* In2Ga2N3Sb in P3m1: rev-vdW-DF2 average volume per atom 17 Å^3/atom
* AgBiSbCl in R3m, at 1 GPa: DFT (LDA) average volume per atom 31 Å^3/atom
* alpha-calcium: PET-MAD-S 1.6 (machine-learned potential) average volume per atom 43 Å^3/atom; vs lab value: volume = 43.63 Å³/atom (299 K, diffraction)
* In4P2AsSb in P-4m2: DFT-r2SCAN average volume per atom 29 Å^3/atom
* AlN (aluminum nitride) in Fm-3m, biaxial ε∥ = -4.5%, (110) plane: MEAM (force field) average volume per atom 8 Å^3/atom; vs lab value: unstrained AlN (P63mc): volume = 10.43 Å³/atom (diffraction)
* Ti in Fm-3m: GFN1-xTB (tight binding) average volume per atom 18 Å^3/atom; vs lab value: Ti (P63/mmc): volume = 17.66 Å³/atom (diffraction)
* Ca5Si3 in I4/mcm: DFT-PBE average volume per atom 27 Å^3/atom; vs lab value: volume = 27.13 Å³/atom (diffraction)
* spinel CdIn2O4 in Fd-3m, -3% biaxial strain in the (110) plane: DFT-PBEsol average volume per atom 14 Å^3/atom; vs lab value: unstrained CdIn2O4 (Fd-3m): volume = 13.75 Å³/atom (diffraction)
* PtAu in P-6m2: DFT-PBEsol average volume per atom 16 Å^3/atom
* In2GaAlP4 in P-4m2: PET-OMat-S (machine-learned potential) average volume per atom 23 Å^3/atom
* Co2PdSi6 in Immm: DFT-PBE average volume per atom 14 Å^3/atom
* hcp ruthenium, 16 GPa: PET-OMAD-S (machine-learned potential) average volume per atom 13 Å^3/atom; vs lab value: Ru (P63/mmc) at ambient pressure: volume = 13.55 Å³/atom (diffraction)
* zincblende mercury telluride: CHGNet 0.3.0+D3(BJ) (machine-learned potential) average volume per atom 35 Å^3/atom; vs lab value: volume = 34.01 Å³/atom (diffraction)
* La2GaAlO6 in P4/mmm, 7.5 GPa: DFT-PBE average volume per atom 11 Å^3/atom
* ScNb2 in P63/mmc: MACE-MPA-0 (machine-learned potential) average volume per atom 19 Å^3/atom
* BaSrZrNbO6 in F-43m: PET-OMat-S (machine-learned potential) average volume per atom 14 Å^3/atom
* Cd2HgF6 in P-3m1, biaxial ε∥ = +1.5%, (0001) plane: MACE-MPA-0 (machine-learned potential) average volume per atom 14 Å^3/atom
* BaCa2F6 in P-3m1, biaxial ε∥ = -1.6%, (0001) plane: PET-OMAD-S+D3(BJ) (machine-learned potential) average volume per atom 15 Å^3/atom
* CoRuNi2Ge4 in Pm, ε_[010] = +2.4%, uniaxial: SevenNet-0 (machine-learned potential) (remark: doubtful: it relaxed to a cell whose proportions differ from the given one's by over 8%) average volume per atom 14 Å^3/atom
* ScGa3Al2N6 in P3m1, 2 GPa: DFT-PBEsol average volume per atom 11 Å^3/atom
* GaScO3 in R3c: AM05 average volume per atom 11 Å^3/atom
* Hf5NbC6 in C2/m, -2% biaxial strain in the (001) plane: DFT-r2SCAN average volume per atom 12 Å^3/atom
* Sn3ZnO4 in Pmm2, biaxial ε∥ = -2.25%, (001) plane: MACE-MPA-0+D3(BJ) (machine-learned potential) average volume per atom 18 Å^3/atom
* ordered Ta0.25Nb0.75P in C2, ε_[100] = +2%, uniaxial: DFT-PBEsol average volume per atom 16 Å^3/atom
* ordered NaCl0.8Br0.2 in R-3m, biaxial ε∥ = -1.5%, (0001) plane: optB88-vdW average volume per atom 23 Å^3/atom
* PbBi in C2/m, ε_[100] = -0.5%, uniaxial: DFT-PBE average volume per atom 35 Å^3/atom
* Sr3HfTi2O9 in P4/mmm, biaxial ε∥ = -1.6%, (110) plane: MACE-MPA-0+D3(BJ) (machine-learned potential) average volume per atom 12 Å^3/atom
* cubic tungsten(VI) oxide: DFT-r2SCAN average volume per atom 14 Å^3/atom; vs lab value: WO3 (P21/c): volume = 13.24 Å³/atom (diffraction)
* TiMoN2 in Cc, biaxial ε∥ = +1.5%, (100) plane: DFT-r2SCAN average volume per atom 10 Å^3/atom
* LiNiTaO4 in C2: PBE+U average volume per atom 11 Å^3/atom
* ordered Cd0.25Zn0.75O in P3m1, biaxial ε∥ = -1.5%, (0001) plane: MACE-MPA-0 (machine-learned potential) average volume per atom 13 Å^3/atom
* ordered W0.75Mo0.25S2 in P-6m2, ε_[0001] = +2.4%, uniaxial: GFN1-xTB (tight binding) average volume per atom 18 Å^3/atom